DFT results

As measured, Al2Ti (Cmmm) has a volume of 16.09 Å³/atom (diffraction). We ran EAM (force field) on Al2Ti (No. 225) and found that its atomic volume is 21.0 Å^3/atom.

We ran DFT (PBEsol) on SnSiGe2 (No. 115) and found that its atomic volume is 24.6 Å^3/atom.

Experimentally, Y (P63/mmc) has a volume of 33.18 Å³/atom (diffraction). We ran PET-MAD-S 1.6 (machine-learned potential) on fcc yttrium (No. 225) and found that its atomic volume is 33.3 Å^3/atom.

When Ge (Fd-3m) is measured, the volume is 22.64 Å³/atom (298 K, diffraction). When diamond-cubic Ge (Fd-3m) is calculated with Tersoff (force field), the atomic volume is 22.6 Å^3/atom.

When CdHgSSe (No. 160) is calculated with DFT (PBEsol), the atomic volume is 26.8 Å^3/atom.

Experiment gives BaAgBi (P63/mmc) a volume of 32.17 Å³/atom (293 K, diffraction). We ran DFT (PBEsol) on BaAgBi (P63/mmc) and found that its atomic volume is 31.9 Å^3/atom.

We ran DFT (PBE) on In4Al3GaO12 (R3) and found that its atomic volume is 11.1 Å^3/atom.

When Cr (Im-3m) is measured, the volume is 11.99 Å³/atom (diffraction). We ran rev-vdW-DF2 on Cr (Im-3m) and found that its atomic volume is 11.2 Å^3/atom.

When LiFe6Ge4 (R-3m) is measured, the volume is 13.13 Å³/atom (diffraction). We ran MACE-MPA-0 (machine-learned potential) on LiFe6Ge4 (No. 166) and found that its atomic volume is 13.0 Å^3/atom.

When TiCo2Al2 (No. 107) is calculated with DFT (PBEsol), the atomic volume is 12.4 Å^3/atom.

We ran PET-OMat-S (machine-learned potential) on CoNiSi4 (No. 166) and found that its atomic volume is 13.0 Å^3/atom.

When MgCdCl4 (C2/m) is calculated with MACE-MPA-0+D3(BJ) (machine-learned potential), the atomic volume is 23.2 Å^3/atom.